First-principles data

Within PBEsol, tetragonal YOF [P4/nmm] is found to have a volume of 13 Å^3/atom. In experiments on YOF (R-3m), the volume is 13.10 Å³/atom (diffraction). In8As5Sb3 [Pm] was studied in PBE, where its volume equals 32 Å^3/atom. ReIrCu2N6 [R-3] (at 16 GPa) was studied in LDA, where its volume equals 9 Å^3/atom. CaF2 [P4_2/mnm] was studied in PET-MAD-S 1.6+D3(BJ) (machine-learned potential), where its volume equals 16 Å^3/atom. When CaF2 (Fm-3m) is measured, the volume is 13.59 Å³/atom (diffraction).